Simulation summary

When MnCdSb2 (space group P4/nmm, no. 129) is calculated with PET-OMat-S (machine-learned potential) (remark: without LO-TO splitting), the highest zone-center phonon is 179 cm⁻¹.
We ran DFT-PBE on SiHfCN (space group P4/mmm) and found that its volume is 11.0 Å³ per atom.
When NiCu3 (space group Cmmm) (+2.4% biaxial strain in the (100) plane) is calculated with DFT-PBE, the density of states within about 0.2 eV of the Fermi level is 0.518 states/eV per atom, the mean Fermi velocity is 4.883 10⁵ m/s, the energy relative to the unstrained cell is 9.824 meV/atom and the mean in-plane stress, positive in tension is 5.891 GPa.
We ran DFT-PBE on Ga3AlN4 (space group P3m1) and found that its bulk modulus is 177 GPa.
Experiment gives unstrained YbH2 (Pnma) a volume of 11.78 Å³/atom (diffraction). We ran rSCAN on orthorhombic YbH2 (+2% [100] uniaxial strain) and found that its volume is 11.1 Å³ per atom.
When La2MgIn9 (space group P-3m1) is calculated with PET-OMat-S (machine-learned potential), the volume is 26.9 Å³ per atom.
When Bi2GaTl (space group P-4m2, no. 115) is calculated with TPSS (remark: doubtful: it includes the strain energy of another functional's geometry), the formation energy is 0.04 eV per atom.
We ran DFT-PBE on orthorhombic NiGe (space group Pnma, no. 62) (-3% biaxial strain parallel to (010), zero out-of-plane strain) and found that its mean distance to the nearest neighbour is 2.319 Å, its shortest distance from Ni to its first shell of neighbours is 2.319 Å and its longest distance from Ni to its first shell of neighbours is 2.748 Å.
Measurements on Mg3As2 (cubic, Ia-3) find a band gap of 2.6 eV. When Mg3As2 (space group Pn-3m, no. 224) is calculated with hybrid DFT (HSE06), the calculated smallest direct gap is 1.399 eV.
When Zr3Si5C8 (space group P-4, no. 81) (under biaxial strain of +1.5% in the (100) plane) is calculated with DFT-PBE, the hole mass (harmonic mean over directions) is 0.735 m_e.
We ran PET-OMAD-S+D3(BJ) (machine-learned potential) on MoTiLi2O6 (space group R3, no. 146) and found that its elastic constant C44 is 50.49 GPa, its Poisson's ratio (Hill average) is 0.275, its longitudinal speed of sound in a polycrystal is 6.931 km/s, its transverse speed of sound in a polycrystal is 3.859 km/s and its elastic Debye temperature is 600.4 K.
When unstrained Nb3CoS6 (P6322) is measured, the band gap is 0 eV (metallic, no gap). When Nb3CoS6 (space group P6_322, no. 182) (under biaxial strain of +1.5% in the (0001) plane) is calculated with GFN1-xTB (tight binding), the calculated band gap is 0.00 eV.
When GaInSb2 (space group P3m1) is calculated with DFT (LDA), the shear modulus (Hill average) is 26.55 GPa, the Young's modulus (Hill average) is 67.66 GPa, the elastic constant C11 is 86.89 GPa, the elastic constant C12 is 33.99 GPa, the elastic constant C13 is 25.21 GPa and the elastic constant C33 is 107.0 GPa.
We ran DFT-PBE on RuPbO4 (space group Cmmm, no. 65) and found that its formation energy is -0.87 eV per atom.
Measurements on Hg4Pt (Im-3m) find a formation enthalpy of -9.1 kcal/mol. When Hg4Pt (space group Im-3m, no. 229) is calculated with revTPSS (remark: doubtful: it includes the strain energy of another functional's geometry), the formation energy is -0.05 eV per atom.
We ran DFT-PBEsol on a sheet of BO2N (+1% in-plane uniaxial strain perpendicular to the shortest lattice vector, other dimensions fixed) and found that its calculated band gap is 0.30 eV.
We ran PBE+D3 on ceria (CeO2) (space group Fm-3m) (+1.5% biaxial strain in the (111) plane, other dimensions held) and found that its energy relative to the unstrained cell is 6.957 meV/atom and its mean in-plane stress, positive in tension is 5.261 GPa.
When trigonal Ti2C (space group R-3m, no. 166) is calculated with DFT-PBE, the volume is 13.3 Å³ per atom.
In experiments on PbTe (Fm-3m), the volume is 33.60 Å³/atom (diffraction). When zinc-blende PbTe is calculated with GFN1-xTB (tight binding), the volume is 43.6 Å³ per atom.
We ran revPBE on half-Heusler BiMgLi and found that its formation energy is -0.43 eV per atom.
We ran PBE0 on Al2NP (space group P3m1, no. 156) (under an applied pressure of 20 GPa) and found that its calculated band gap is 1.03 eV.
Experimentally, unstrained SnO2 (rutile (cassiterite), P42/mnm) has a highest zone-centre phonon of 773 cm⁻¹ (Raman). We ran DFT (r2SCAN) on cassiterite (SnO2) (under biaxial strain of -0.75% in the (110) plane) (remark: without LO-TO splitting) and found that its highest zone-center phonon is 781 cm⁻¹.
We ran WC on Y2O3 (space group R-3c, no. 167) (under biaxial strain of -2.4% in the (11-20) plane) and found that its energy relative to the unstrained cell is 11.86 meV/atom and its mean in-plane stress, positive in tension is -5.614 GPa.
We ran DFT-PBE on Ga2AlN2As (space group I-4m2, no. 119) and found that its formation energy is -0.44 eV per atom.
We ran MACE-MPA-0 (machine-learned potential) on V2CuS4 (space group Fd-3m, no. 227) (under biaxial strain of -1% in the (110) plane) and found that its energy relative to the unstrained cell is 1.440 meV/atom and its mean in-plane stress, positive in tension is -1.350 GPa.
We ran DFT-PBEsol on Sr2HfZrO6 (space group I4/m) and found that its lattice constant a is 5.726 Å, its lattice constant c is 8.291 Å, its density is 6.609 g/cm³, its mean distance to the nearest neighbour is 2.173 Å, its shortest distance from Zr to its first shell of neighbours is 2.083 Å and its longest distance from Zr to its first shell of neighbours is 2.087 Å.
We ran r2SCAN+rVV10 on PdN6H12O4 (space group C2/m) (on the lattice of NiN6H12O4) (remark: doubtful: the cells may be in different spin or electronic states, so their differences needn't come from the stated change) and found that its calculated band gap is 0.00 eV.
When NbPtTe4 (space group P2/m) is calculated with DFT (r2SCAN), the density of states within about 0.2 eV of the Fermi level is 0.619 states/eV per atom.
We ran DFT-PBEsol on ZnCd2Te3 (space group I-4m2, no. 119) and found that its calculated band gap is 0.75 eV.
We ran DFT-PBE on GeCuPF (space group P4/mmm, no. 123) (using the SnCuPF cell parameters) and found that its mean distance to the nearest neighbour is 2.260 Å and its mean distance from the Ge site to its 2 nearest neighbours is 2.260 Å.
In the lab, CrN (Fm-3m) shows a bulk modulus of 257 GPa (powder, 300 K, synchrotron X-ray diffraction in a large-volume press). We ran DFT-PBEsol on rock-salt CrN (space group Fm-3m) (remark: not the ground state) and found that its bulk modulus is 211 GPa.
We ran DFT-PBEsol on MnW (space group Pm-3m, no. 221) (remark: doubtful: it includes the strain energy of another functional's geometry) and found that its energy relative to the Cmmm structure is -15.49 meV/atom.